First-principles data

Task: estimate the hybrid DFT (HSE06) result for Li7O2F3 (space group I4/mmm, no. 139).
Answer: calculated band gap 6.42 eV

Task: estimate the DFT (r2SCAN) result for YNi6Si6 (space group P4/nbm, no. 125).
Answer: calculated band gap 0.00 eV

Task: estimate the DFT (r2SCAN) result for Li18Cd11Sn9SbHS39 (space group P1, no. 1).
Answer: calculated band gap 2.13 eV

In the lab, LuIn3 (Pm-3m) shows a band gap of 0 eV (a metal, no gap).
Q: What does MS2 give for LuIn3 (space group Pm-3m, no. 221)?
A: The calculated band gap is 0.00 eV.

Experimentally, InPO4 (orthorhombic, Cmcm) has a band gap of 4.5 eV.
Task: estimate the hybrid DFT (HSE06) result for InPO4 (space group Pmn21).
Answer: calculated band gap 4.87 eV

Q: What does hybrid DFT (HSE06) give for Zn2P2O7 (space group C2/c)?
A: The calculated band gap is 5.88 eV.

Experimentally, Bi2Te3 (R-3m) has a band gap of 0.15 eV (tellurobismuthite).
Task: estimate the HSE06+D3 result for Bi2Te3 (space group R-3m, no. 166).
Answer: calculated band gap 0.63 eV

Task: estimate the DFT (r2SCAN) result for Ti2CoNiSb2 (space group P-4m2).
Answer: calculated band gap 0.00 eV

Task: estimate the HSE06+D3 result for Mg2SnGeAs4 (space group I-42m, no. 121).
Answer: calculated band gap 0.68 eV

Task: estimate the hybrid DFT (HSE06) result for Na2AgMoCl6 (space group P-31c, no. 163).
Answer: calculated band gap 3.66 eV

Task: estimate the hybrid DFT (HSE06) result for Li3NbO4 (space group I-43m).
Answer: calculated band gap 5.52 eV

Q: What does r2SCAN+rVV10 give for Ba2La2Bi3 (space group P1)?
A: The calculated band gap is 0.00 eV.

Q: What does hybrid DFT (HSE06) give for Cs3TaO4 (space group Pnma, no. 62)?
A: The calculated band gap is 5.17 eV.

Task: estimate the DD-r2SCANH with spin-orbit coupling result for CuAu-ordered Ga0.5Al0.5As.
Answer: calculated band gap 1.84 eV

Task: estimate the hybrid DFT (HSE06) result for ordered InSb0.5P0.5 (space group I-42d, no. 122).
Answer: calculated band gap 0.75 eV

Q: What does r2SCAN+rVV10 give for TlAl3(BO3)4 (space group C2/c, no. 15)?
A: The calculated band gap is 2.47 eV.

Task: estimate the hybrid DFT (HSE06) result for Ba5(BO3)3Br (space group C222_1, no. 20).
Answer: calculated band gap 5.50 eV

Task: estimate the hybrid DFT (HSE06) result for BaCdSiTe4 (space group P4/nbm).
Answer: calculated band gap 1.74 eV

Experimentally, SrIn2O4 (tunnel structure, Pnma) has a band gap of 3.6 eV.
Q: What does hybrid DFT (HSE06) give for SrIn2O4 (space group Fd-3m, no. 227)?
A: The calculated band gap is 3.31 eV.

Q: What does hybrid DFT (HSE06) give for BaSrAlNbO6 (space group F-43m, no. 216)?
A: The calculated band gap is 4.49 eV.

Q: What does hybrid DFT (HSE06) give for Ca2CoFeO5 (space group Ima2, no. 46)?
A: The calculated band gap is 2.41 eV.

Task: estimate the DFT (r2SCAN) result for LiZn5Ti12O30 (space group Amm2).
Answer: calculated band gap 0.00 eV

Task: estimate the r2SCAN+rVV10 result for NaLiAl3SbTe4 (space group P1, no. 1).
Answer: calculated band gap 2.28 eV

Task: estimate the hybrid DFT (HSE06) result for SbO2(NO3) (space group P2_1/c, no. 14).
Answer: calculated band gap 3.88 eV